{"formula": "MnNaO2", "sg": "P-1", "case": "-1.2% biaxial strain in the (001) plane", "xc": "PBE+U", "largest local spin magnetic moment μ_spin [μ_B]": 3.769, "experiment": "unstrained MnNaO2 (P-1): ordered moment = 2.92 μB (for Mn, neutron powder diffraction)"}
{"formula": "AlBi2FeO6", "sg": "R3", "case": "+3% uniaxial strain along [0001]", "xc": "PBE0", "largest local spin magnetic moment μ_spin [μ_B]": 4.188}
{"formula": "RbCrSe2O6", "sg": "P63mc", "xc": "r²SCAN", "largest local spin magnetic moment μ_spin [μ_B]": 2.870}
{"formula": "I2Mn", "case": "2D sheet", "xc": "HSE", "largest local spin magnetic moment μ_spin [μ_B]": 4.536}